We ran PET-OMAD-S+D3(BJ) (machine-learned potential) on rutile HfO2 (space group P42/mnm) (+3.6% uniaxial strain along [100]) and found that its energy relative to the unstrained structure is 6.012 meV/atom and its uniaxial stress (+ tensile, − compressive) is 4.826 GPa. When Cu2Mg (space group Fd-3m) is calculated with PBE, the cell volume per atom is 14.7 Å³/atom. Experimentally, Cu2Mg (Fd-3m) has a volume of 14.42 Å³/atom (diffraction).